Computed values

Formula; Space group; Case; measured; Method; Result
Mg1 Si3 Sr1; I4mm, tetragonal; wavelength: 300, thickness: 10; -; PBEsol, for the best-conducting or the mean polarisation; ħω_p of the lowest plasmon (most conductive polarisation or polarisation average) 13.25 eV
Mg4Te3S; Pmm2; -; -; HSE; computed bandgap 2.7 eV
Cu1 Dy1 In2 Te3; R3m, rhombohedral; -; -; r²SCAN; formation energy from the elements -0.7 eV/atom
cubic Li3Sb; -; start: r²SCAN; Li3Sb (Fm-3m): smallest direct gap 3.1 eV (film, optical); G₀W₀@r2SCAN; "smallest direct quasiparticle gap from G0W0 on top of r2SCAN 3.41 eV; smallest vertical gap minus band gap by single-shot GW on r2SCAN orbitals 1.77 eV"